Calculated properties

At the DFT-LDA level, NaFeO3 (R-3) shows a net magnetic moment μ of 0.00 μB/atom.
According to GGA-PBEsol, OsFrF6 (No. 166) (biaxial ε∥ = -1%, (10-10) plane) has a net magnetic moment μ of 0.38 μB/atom.
According to MS-B86bl, AlInTiY (No. 99) (lattice parameters set to YScInAl values) has a net magnetic moment μ of 0.28 μB/atom.
According to PBEsol+SOC, InMn2Ge (No. 123) has a net magnetic moment μ of 0.94 μB/atom.
According to GGA-PBEsol, CoFe2 (No. 164) (biaxial ε∥ = +3%, (0001) plane) has a net magnetic moment μ of 2.30 μB/atom.
At the rSCAN level, Co7Rh (No. 225) (lattice parameters set to RhCu7 values) shows a net magnetic moment μ of 1.78 μB/atom.
At the HSE level, Pb2VBr6 (No. 12) (lattice parameters set to VPb2I6 values) shows a net magnetic moment μ of 0.33 μB/atom.
According to rMS-RPBEl, CoLuPO (No. 129) (biaxial ε∥ = +1.5%, (001) plane) has a net magnetic moment μ of 0.13 μB/atom.
At the r²SCAN level, Al2FeY (No. 63) shows a net magnetic moment μ of 0.53 μB/atom.
According to BLYP, Pd2Pt8WCr (No. 69) has a net magnetic moment μ of 0.16 μB/atom.
At the DFT-LDA level, Co4Ni (Immm) (+1.2% biaxial strain in the (100) plane) shows a net magnetic moment μ of 1.40 μB/atom.
At the SCAN+rVV10 level, LaTi2InC (P4/mmm) shows a net magnetic moment μ of 0.32 μB/atom.
At the r2SCAN+rVV10 level, Mn3VGe2C2 (No. 156) shows a net magnetic moment μ of 0.78 μB/atom.
At the r²SCAN level, Mn3Ge (I4/mmm) (-0.5% biaxial strain in the (100) plane) (remark: not the ground state) shows a net magnetic moment μ of 2.35 μB/atom. In the lab, unstrained Mn3Ge (D0_22, I4/mmm) shows a saturation moment per atom of 0.23 μB (298 K, composition Mn3.4Ge).
At the r²SCAN level, Hf2ZrVN4 (Pmmm) (on the lattice of Hf2ZrTiN4) shows a net magnetic moment μ of 0.27 μB/atom.
At the HISS level, quaternary Heusler SnNiCoMn (+1% biaxial (001) strain at constant perpendicular cell length) shows a net magnetic moment μ of 1.54 μB/atom. Experiment gives unstrained SnNiCoMn (F-43m) a saturation moment per atom of 1.2 μB (5 K, magnetisation isotherm to 50 kOe).
At the GGA-PBEsol level, BiMn3I3 (No. 6) (remark: not the ground state) shows a net magnetic moment μ of 2.04 μB/atom.
At the HISS level, CoZrF6 (cobalt hexafluorozirconate) (No. 148) shows a net magnetic moment μ of 0.38 μB/atom.
At the HSE level, PdPtFeTa (No. 119) (biaxial ε∥ = +2%, (001) plane) shows a net magnetic moment μ of 0.54 μB/atom.
According to r²SCAN, Pd5CuTi2 (No. 139) (biaxial ε∥ = -3.6%, (001) plane) (remark: doubtful: two programs disagree under PBEsol) has a net magnetic moment μ of 0.15 μB/atom.
At the r²SCAN level, CoC2N2S2 (C2/m) shows a net magnetic moment μ of 0.43 μB/atom.
According to r²SCAN, CuNi3Mn2 (No. 123) (lattice parameters set to Mn2Pd3Cu values) (remark: doubtful: it relaxed to a cell whose proportions differ from the given one's by over 8%) has a net magnetic moment μ of 0.00 μB/atom.
At the r²SCAN level, Ni5Al (Cmmm) (-4.5% uniaxial strain along [001], other dimensions held) shows a net magnetic moment μ of 0.33 μB/atom.
According to r²SCAN, D022 Pd3V (No. 139) (biaxial ε∥ = -1%, (001) plane) has a net magnetic moment μ of 0.29 μB/atom.
At the DFT-LDA level, Heusler GaMnCo2 shows a net magnetic moment μ of 1.02 μB/atom. Experiment gives it a saturation moment per atom of 1.01 μB (cubic Heusler).
According to GGA-PBEsol, Co3Ge (No. 221) has a net magnetic moment μ of 0.65 μB/atom.
According to r2SCAN-L, FeCoSb (No. 129) has a net magnetic moment μ of 1.43 μB/atom.
At the HISS level, Al6Ga2GdLa (No. 38) shows a net magnetic moment μ of 0.72 μB/atom.
According to HSE, ZrHfFe2Mn2Si4 (No. 21) (under +3.6% shear between [010] and [001]) has a net magnetic moment μ of 1.17 μB/atom.
At the DFT-LDA level, full-Heusler SnCo2Sc (+3% biaxial (001) strain at constant perpendicular cell length) shows a net magnetic moment μ of 0.26 μB/atom. Experimentally, unstrained SnCo2Sc (Fm-3m) has a saturation moment per atom of 0.255 μB (at 4.2 or 5 K).
At the HSE level, Fe2Sb2O7 (No. 12) (lattice parameters set to Fe2As2O7 values) (remark: doubtful: it relaxed to a cell whose proportions differ from the given one's by over 8%) shows a net magnetic moment μ of 0.73 μB/atom.
At the SOGGA level, Ni2Fe3 (No. 139) shows a net magnetic moment μ of 1.72 μB/atom. In the lab, Fe0.6Ni0.4 (alloy, Fm-3m) shows a saturation moment per atom of 1.82 μB.